orthorhombic Al7 As5 P2 in Imm2, no. 44, point defect Si(As) (site 3 of 3), 1 in every 10 substituted
functional: DFT-PBEsol
remark: doubtful: it relaxed to a cell whose proportions differ from the given one's by over 8%
calculated widest gap near the Fermi level: 0.740 eV
calculated gap between filled and empty levels: 0.000 eV

triclinic Cr1 F5 S1 Zn1 in P1, no. 1, neutral point defect V(F) (site 8 of 10), supercell size: 32 atoms
functional: HISS
remark: doubtful: a label or description may not fit the structure that was computed
calculated widest gap near the Fermi level: 2.478 eV
calculated gap between filled and empty levels: 2.478 eV

trigonal Ge1 In1 O3 in P-31m, no. 162, point defect Al(Ge), 1 in every 6 substituted
functional: DFT-r2SCAN
calculated widest gap near the Fermi level: 0.982 eV
calculated gap between filled and empty levels: 0.572 eV

tetragonal Br4 Cl2 Pd1 Rb2 in I4/mmm, no. 139
functional: TASK
calculated widest gap near the Fermi level: 0.916 eV
calculated gap between filled and empty levels: 0.916 eV

tetragonal sodium metagallate in I-42d, no. 122, point defect Li(Na), 1 in every 8 substituted
functional: RS-DDH
calculated widest gap near the Fermi level: 5.785 eV
calculated gap between filled and empty levels: 5.785 eV

trigonal Cd1 Mg1 O6 Zn4 in P3, no. 143
functional: DFT-HSE06
calculated widest gap near the Fermi level: 2.576 eV
calculated gap between filled and empty levels: 2.576 eV

4H-carborundum, point defect Zn(Si) (site 2 of 2), 1 in every 16 substituted
functional: DFT-HSE06
remark: doubtful: a hybrid seldom loses a moment, so this one has probably kept a false state from its start
calculated widest gap near the Fermi level: 2.103 eV
calculated gap between filled and empty levels: 0.000 eV
net spin moment of the cell: 0.111 μB
largest spin moment on one atom: 0.029 μB
experiment: undoped SiC (4H polytype, P63mc): band gap 3.26 eV

InGa2Al2N5 in Imm2, neutral Ga vacancy, 30-atom cell
functional: DFT-PBEsol
remark: doubtful
calculated widest gap near the Fermi level: 1.116 eV